A (110) slab of Hf5CN4 in I4/m (15.3 Å thick layer) was studied in r²SCAN, where its work function equals 2.5 eV.
CdZnO2 in R-3m was studied in GGA-PBEsol (remark: doubtful: the average over energy may be far from the value at the Fermi level itself, and can even change the other way), where its density of states within about 0.4 eV of the Fermi level equals 0.023 states/eV per atom.
InBiGaAlSb4 in I-4 was studied in r²SCAN, where its density equals 5.516 g/cm³, its mean distance to the nearest neighbour equals 2.756 Å, its lattice constant a equals 6.416 Å, its lattice constant c equals 13.28 Å, its mean distance from In to its 4 nearest neighbours equals 2.838 Å and its mean distance from Bi to its 4 nearest neighbours equals 3.031 Å.
A two-dimensional crystal of Ga2SeS in P3m1 (2 monolayers) was studied in revPBE+D3 (remark: doubtful), where its ionization energy equals 5.8 eV.
Within optB86b-vdW, a substitutional C impurity at the N site (C_N) (next to 6 Hf) in Hf2Ti3N5 in R-3m (C doping level: 6.67%) is found to have a density of states within about 0.4 eV of the Fermi level of 0.389 states/eV per atom.
Within PET-OMat-S (machine-learned potential), a neutral Sn vacancy (V_Sn) (site 1 of 2) in AgCu5Sn2 in Pmm2 (supercell size: 32 atoms, reference: pure elements) is found to have a defect formation energy of 1.4 eV.
In experiments on MoSeS (P3m1), the optical gap is 1.68 eV (film, 1 layer, photoluminescence). MoSeS in C2/m was studied in r2SCAN+D3(BJ), where its computed band gap equals 1.0 eV.
ZnGeAsP in I212121 was studied in GGA-PBE, where its hole mass (harmonic mean over directions) equals 0.101 m_e, its highest zone-centre vibration of the computed cell equals 340.2 cm⁻¹ and its energy of mixing from ZnGeP2 and ZnGeAs2 in the I-42d structure equals 7.610 meV/atom.
Within PBE+D3(BJ), a two-dimensional crystal of BiSbSe2Te in R3m (2 monolayers) is found to have a cleavage energy of 0.4 J/m2.
A substitutional Sn impurity at the Al site (Sn_Al) (site 5 of 6) in Al6As4PSb in Cm (1 of 12 replaced) was studied in r2SCAN+D3(BJ) (remark: doubtful: it includes the strain energy of another functional's geometry), where its substitution energy equals 1.8 eV.
Within LDA, a two-dimensional crystal of SiMoN2H4 in Amm2 (number of layers: 1) is found to have a cleavage energy of 0.3 J/m2.
Within LDA, a neutral Co vacancy (V_Co) in inverse Heusler Mn2CoSi (supercell size: 32 atoms, reference: pure elements) (remark: doubtful: it includes the strain energy of another functional's geometry) is found to have a defect formation energy of 1.4 eV.
A two-dimensional crystal of hexagonal MoTe2 (number of layers: 1) was studied in rVV10, where its energy of formation equals -0.1 eV/atom.
Within GGA-PBEsol, RhPtO4 in Cmmm is found to have a lattice constant a of 6.338 Å, a lattice constant b of 6.379 Å and a lattice constant c of 3.128 Å.
Within GGA-PBEsol, In4SbAs3 in P-43m (remark: doubtful: it includes the strain energy of another functional's geometry) is found to have an energy of mixing from InSb and InAs in the F-43m structure of 17.28 meV/atom.
Within PET-OMAD-S+D3(BJ) (machine-learned potential), a (110) slab of rutile SnO2 (13.5 Å thick layer) is found to have a surface energy of 1.5 J/m2.